Calculated properties

crystal & symmetry & system & theory & result & measured \\
\hline
TaSTe & P-6m2 & - & PBE+D3(BJ) & density 8.796 g/cm³; mean distance to the nearest neighbour 2.639 Å; lattice constant a 3.373 Å; lattice constant c 13.06 Å; mean distance from the Ta site to its 6 nearest neighbours 2.639 Å & - \\
Cr5Te8 & P-3m1 & - & PBEsol & density of states within about 0.4 eV of the Fermi level 0.457 states/eV per atom; spin polarisation near the Fermi level 64.15 %; largest spin moment on one atom 3.121 μB & - \\
bismuth oxyselenide & I4/mmm & ε_[001] = +3%, uniaxial & MACE-MPA-0+D3(BJ) (machine-learned potential) & lowest optical phonon at the zone centre (negative if imaginary) 52.74 cm⁻¹ & - \\
beta-Sn3N4 & P63/m & - & PET-MAD-S 1.6 (machine-learned potential) & elastic constant C44 31.28 GPa & - \\
TiNbCSi & R3m & pressure: 5 GPa & SevenNet-l3i5 (machine-learned potential) & volume 13.1 Å³ per atom & - \\
AuCu3Sn4 & C2/m & - & PBE & density of states within about 0.2 eV of the Fermi level 0.315 states/eV per atom & - \\
α-cristobalite silicon dioxide & P4₁2₁2 & - & r²SCAN & volume 14.3 Å³ per atom & volume = 14.27 Å³/atom (diffraction) \\
WAl₃ intermetallic & I4/mmm & - & PBEsol & lowest optical phonon at the zone centre (negative if imaginary) 187.0 cm⁻¹ & - \\
ordered Ni₂Ge₀.₅Si₀.₅ & Pmmn & - & r²SCAN & volume 11.1 Å³ per atom & - \\
barium iron tantalate & P4/mmm & applied [001]–[110] shear of +3% & LDA+U & net magnetic moment 0.49 μB per atom & - \\
Rb₂Pd₃Se₄ (rubidium palladium selenide) & Fddd & - & RPBE & volume 31.5 Å³ per atom & - \\
ordered Si₀.₅Sn₀.₅ & P6₃mc & pressure: 2 GPa & CHGNet 0.3.0 (machine-learned potential) & volume 26.9 Å³ per atom & - \\